Calculated properties

Task: estimate the r2SCAN meta-GGA result for CsCrH3 (P3121, no. 152).
Answer: E_form -0.04 eV per atom

Q: What does r2SCAN meta-GGA give for Ni4BeAs (P-6, no. 174)?
A: The density is 8.24 g/cm3, the energy relative to competing phases is 57 meV atom⁻¹, the E_coh per atom is 4.44 eV per atom and the electronic density of states at the Fermi level N(E_F) is 0.56 per eV per atom.

Task: estimate the r2SCAN meta-GGA result for KAuO2 (Cmcm).
Answer: atomic volume 19.1 Å3/atom
As measured, KAuO2 (Pmmm) has a volume of 15.75 Å³/atom (diffraction).

Q: What does HSE06 hybrid DFT give for B2SeS (R3m, no. 160)?
A: The theoretical VBM–CBM gap is 2.80 eV.

Task: estimate the r²SCAN+U+rVV10 result for Mn(BF4)F (Cmc21).
Answer: theoretical VBM–CBM gap 5.05 eV

Q: What does r2SCAN meta-GGA give for TaTc3 (Pm-3m, no. 221) (ISPIN = 1)?
A: The G-modulus is 52 GPa and the elastic modulus is 146 GPa.

Q: What does HSE06 hybrid DFT give for BaGeO3 (Cmcm)?
A: The atomic volume is 17.3 Å3/atom.

Task: estimate the r2SCAN meta-GGA result for Sr2ZrSnO6 (P21/c, no. 14) (species: O2).
Answer: energy required to liberate one O2 molecule 6.61 eV per molecule and first-step weight loss due to O2 release 6.7 %

Q: What does r2SCAN meta-GGA give for SrFe2O4 (Cc)?
A: The theoretical VBM–CBM gap is 2.52 eV.

Task: estimate the r2SCAN meta-GGA result for Tl2GaTa3O10 (P1, no. 1).
Answer: density 8.05 g/cm3, energy relative to competing phases 54 meV atom⁻¹ and E_coh per atom 6.21 eV per atom

Q: What does r2SCAN meta-GGA give for CdNpF6 (P21/m, no. 11)?
A: The E_form is -3.44 eV per atom.

Q: What does r²SCAN+U give for FeO(OH) (P213, no. 198)?
A: The theoretical VBM–CBM gap is 1.99 eV.

Q: What does r2SCAN meta-GGA give for BaCu5Al2Ge (Cmcm, no. 63)?
A: The theoretical VBM–CBM gap is 0.00 eV.

Q: What does DFT (PBE) give for DySCl (P21/c, no. 14)?
A: The density is 5.10 g/cm3 and the energy relative to competing phases is 15 meV atom⁻¹.

Task: estimate the r2SCAN meta-GGA result for KBa3Sn3Cl13 (R3).
Answer: density 3.18 g/cm3, energy relative to competing phases 37 meV atom⁻¹ and E_coh per atom 3.72 eV per atom

Task: estimate the r²SCAN+U result for FeRe3O12 (I4132) (remark: the magnetic order is undecided).
Answer: net spin moment 0.00 μB per atom

Q: What does r²SCAN+D4 give for NO2 (Cm, no. 8)?
A: The density is 1.99 g/cm3.
Experiment gives NO2 (solid, Im-3) a density of 1.979 g/cm³ (78 K).

Task: estimate the r2SCAN meta-GGA result for SrMgSi (P4/nmm, no. 129).
Answer: atomic volume 25.8 Å3/atom

Task: estimate the HSE06 hybrid DFT result for Na2C3O7 (C2, no. 5).
Answer: theoretical VBM–CBM gap 6.87 eV

Q: What does r²SCAN+rVV10 give for GdHg2 (P6/mmm, no. 191)?
A: The density is 13.12 g/cm3, the energy relative to competing phases is -38 meV atom⁻¹, the E_coh per atom is 2.46 eV per atom and the electronic density of states at the Fermi level N(E_F) is 0.53 per eV per atom.

Task: estimate the r2SCAN meta-GGA result for AgBiP2Se6 (R-3).
Answer: E_form -0.25 eV per atom

Q: What does r²SCAN+U give for Tl2ThUO6 (Fm-3m, no. 225)?
A: The net spin moment is 0.00 μB per atom.

Task: estimate the HSE06 hybrid DFT result for LiRuO3 (R3c, no. 161).
Answer: theoretical lowest direct bandgap 1.87 eV and density 5.43 g/cm3

Q: What does r2SCAN meta-GGA give for K2CuMnFeS4 (P4222)?
A: The net spin moment is 0.00 μB per atom.